DFT results

crystal  symmetry  functional  V/N [Å³ per atom]  expt.
rock-salt AgF  Fm-3m  r2SCANh  15  volume = 14.89 Å³/atom (diffraction)
Pb₂MnO₄  P4̄2₁c  PBE+U  16  volume = 14.98 Å³/atom (diffraction)
K₂CuIn₃Se₆  C2/c  PBE0  30  volume = 28.88 Å³/atom (293 K, diffraction)
PbCu₂O₂  C2/c  PBEsol  15  volume = 15.08 Å³/atom (diffraction)
half-Heusler ZrCoSb  F4̄3m  OFR2  18  -
olivine-type lithium nickel phosphate  -  vdW-DF2  11  volume = 9.81 Å³/atom (diffraction)
BiVO2(SeO3)2  P21/c  PBE+D3  14  volume = 13.71 Å³/atom (293 K, diffraction)
Mg₂Cu  Fddd  PBE0  18  volume = 18.22 Å³/atom (diffraction)